First-principles data

We ran rev-vdW-DF2 on hexagonal BN (boron nitride) [P-6m2, No. 187] (+1.5% shear strain between [1-100] and [0001]) (remark: doubtful: differences from other cells or methods may come from unequal k-meshes, smearings or other settings) and found that its lowest optical phonon at the zone centre (negative if imaginary) is 49.70 cm⁻¹.
When orthorhombic HfTiO4 (hafnium titanate) [Cmmm, No. 65] is calculated with r2SCAN, the energy relative to the P-4m2 structure is -75.57 meV/atom.
When rhombohedral SiGe [R-3m, No. 166] is calculated with PET-OMAD-S (machine-learned potential), the bulk modulus is 76 GPa.
When B1 scandium mononitride (+3% uniaxial strain along [001], other dimensions held) is calculated with PBE, the energy relative to the unstrained cell is 10.57 meV/atom and the uniaxial stress, positive in tension is 9.818 GPa.
We ran rev-vdW-DF2 on trigonal CdGe2Cl6 [P-3m1, No. 164] and found that its formation energy is -1.02 eV per atom.
When cubic LiPd2Ga [Fm-3m, No. 225] (on the lattice of LiPd2Sn) is calculated with r2SCAN, the lowest optical phonon at the zone centre (negative if imaginary) is 79.42 cm⁻¹.
When tetragonal K3TaNb2O9 [P4/mmm, No. 123] (+1.12% shear strain between [001] and [110]) is calculated with PBEsol, the electron effective mass is 0.42 electron masses.
We ran r2SCAN+D3(BJ) on tetragonal Au5FBr4 [I4/mmm, No. 139] and found that its calculated band gap is 0.00 eV.
When beta-MgPd3 [Pm-3m, No. 221] is calculated with WC, the density of states within about 0.2 eV of the Fermi level is 0.950 states/eV per atom.
When Ru7Ni3 [Amm2] is calculated with PBE, the formation energy is 0.06 eV per atom.
When a 2D form of BiSbSe3 is calculated with PBEsol, the ionization energy is 5.56 eV.
We ran PBE+D3(BJ) on monoclinic Al6P2As3Sb [Cm, No. 8] (+1.6% uniaxial strain along [001], other dimensions held) and found that its electron effective mass is 0.16 electron masses.
When Mg7V [I4/mmm] is calculated with LDA, the magnetic moment is 0.00 μB per atom.
When hexagonal WMoS2Se2 [P-6m2, No. 187] (-3% biaxial strain in the (0001) plane) is calculated with PBE+D3(BJ), the lattice constant a is 3.117 Å, the lattice constant c is 12.55 Å, the density is 7.889 g/cm³, the mean distance to the nearest neighbour is 2.452 Å, the shortest distance from W to its first shell of neighbours is 2.511 Å and the longest distance from W to its first shell of neighbours is 2.511 Å.
We ran r2SCAN on alumotantite (aluminium tantalate) (+1.6% biaxial strain in the (010) plane) and found that its lowest optical phonon at the zone centre (negative if imaginary) is 80.15 cm⁻¹.
When Sr10Ge3Si3 [F222] is calculated with PBEsol (remark: doubtful), the density of states within about 0.4 eV of the Fermi level is 0.476 states/eV per atom.
When trigonal MgZn5O6 [P3m1, No. 156] (+2% biaxial strain in the (0001) plane, other dimensions held) is calculated with PBE, the hole mass (harmonic mean over directions) is 0.559 m_e, the energy relative to the unstrained cell is 8.406 meV/atom and the mean in-plane stress, positive in tension is 5.400 GPa.
Experimentally, unstrained MgO (rock-salt, Fm-3m) has a band gap of 7.8 eV (approximate). We ran r2SCAN on B1 magnesia (-1.2% biaxial strain in the (111) plane) and found that its calculated smallest direct gap is 5.439 eV.
Experiment gives WSi2 (I4/mmm) a highest zone-centre phonon of 450 cm⁻¹ (film, Raman scattering). When beta-tungsten disilicide is calculated with PET-OMat-S (machine-learned potential) (remark: without LO-TO splitting), the highest zone-center phonon is 415 cm⁻¹.
We ran r2SCAN on TaNbN2 [Imm2] (remark: without LO-TO splitting) and found that its highest zone-center phonon is 596 cm⁻¹.
When orthorhombic Ge2SSe [Pmc2_1, No. 26] is calculated with r2SCAN+rVV10, the shear modulus (Hill average) is 21.88 GPa, the Young's modulus (Hill average) is 52.73 GPa and the Poisson's ratio (Hill average) is 0.205.
We ran PBEsol on scheelite-type silver pertechnetate (+2% uniaxial strain along [001]) (remark: doubtful) and found that its electron effective mass is 1.02 electron masses.
When trigonal InGa4YN6 [P3m1, No. 156] is calculated with PBE0@PBE, the calculated band gap is 2.54 eV.
We ran PBE+D3(BJ) on trigonal SnReS3Se [P3m1, No. 156] (+2.4% uniaxial strain along [0001], other dimensions held) and found that its mean distance to the nearest neighbour is 2.522 Å, its shortest distance from Sn to its first shell of neighbours is 2.567 Å and its longest distance from Sn to its first shell of neighbours is 2.702 Å.
When cubic MgPd [Pm-3m, No. 221] (on the lattice of MgAu) is calculated with LDA (VWN) (remark: doubtful), the density of states within about 0.2 eV of the Fermi level is 0.424 states/eV per atom and the mean Fermi velocity is 6.555 10⁵ m/s.
When CrPtAs [P-62m] is calculated with PBE, the magnetic moment is 1.06 μB per atom.
We ran HSE06 on orthorhombic InAuO [Cmme, No. 67] and found that its calculated band gap is 0.00 eV.
We ran PBEsol on RuCo2Si6 [P-3m1] (-1% biaxial strain in the (11-20) plane) and found that its density of states within about 0.2 eV of the Fermi level is 0.354 states/eV per atom and its mean in-plane stress, positive in tension is -2.737 GPa.
We ran PBEsol on monoclinic caesium hydrogen sulfate (-2.4% uniaxial strain along [100]) and found that its energy relative to the unstrained cell is 0.746 meV/atom and its uniaxial stress, positive in tension is -0.543 GPa.
We ran revPBE+D3(BJ) on trigonal InGa3Al2Sb6 [P3m1, No. 156] and found that its formation energy is -0.02 eV per atom.
We ran vdW-DF2 on Hf2TiO6 [P-3m1] and found that its calculated band gap is 1.91 eV.
When cubic PtTaRu2 [Fm-3m, No. 225] is calculated with PBEsol (remark: without LO-TO splitting), the highest zone-center phonon is 136 cm⁻¹.